Simulation summary

Compound, Space group, System, Theory, Remark, Result, experiment
MgNi4S6, No. 148, -, MACE-MPA-0 (machine-learned potential), -, formation energy from the elements -0.42 eV/atom, -
ordered NbS1.5Se0.5, No. 156, "arsenic incorporated on the selenium sublattice (AsSe), 1 in 4", optB88-vdW, doubtful: it includes the strain energy of another functional's geometry, substitution energy 1.64 eV, -
tantalum disulphide, No. 166, "nanosheet, 2 layers", RPBE, -, electron work function 4.98 eV, TaS2 (P63/mmc): work function = 5.6 eV
YRu3AlSi, No. 187, "neutral ruthenium-on-aluminum antisite defect (RuAl), 36-atom cell", DFT (PBE), -, DOS near EF (about ±0.4 eV) 0.933 states/eV per atom, -